Simulation summary

compound, space group, case, theory, remark, formation energy [eV/atom], experiment
rocksalt CsBr, -, -, LDA, -, -2.20, CsBr (Pm-3m): formation enthalpy = -395 kJ/mol (298 K)
trigonal SrCa3Mg8, P3m1, -, PBE, -, -0.11, -
monoclinic SnSSe, Cm, "2D slab, 1-layer slab", PBE+D3(BJ), -, -0.36, -
rhombohedral Ga4Al4N4As3P, R3m, -, PBE, -, -0.26, -
TaNbMo2Se8, Pmm2, -, rev-vdW-DF2, -, -0.75, -
hexagonal ThCu2, P6/mmm, -, r²SCAN+SOC, doubtful: it includes the strain energy of another functional's geometry, -0.20, -
monoclinic GaIn2P2As, Cm, -, PBE, doubtful: it includes the strain energy of another functional's geometry, -0.27, -
SnPt2S2Te4, -, 2D slab, r2SCAN, -, -0.36, -
hexagonal Ca3Hg3As2P, P-62m, -, PBE+D3, doubtful: it includes the strain energy of another functional's geometry, -0.60, -
rhombohedral Mg3CdSnSiO8, R3m, -, PBEsol, -, -2.25, -
Bi3SbTe6, -, sheet, SCAN, doubtful: it includes the strain energy of another functional's geometry, -0.12, -
PtTe2, P-3m1, -, PBEsol, -, -0.42, "formation enthalpy = -81 kJ/mol (powder, 298.15 K, calorimetry)"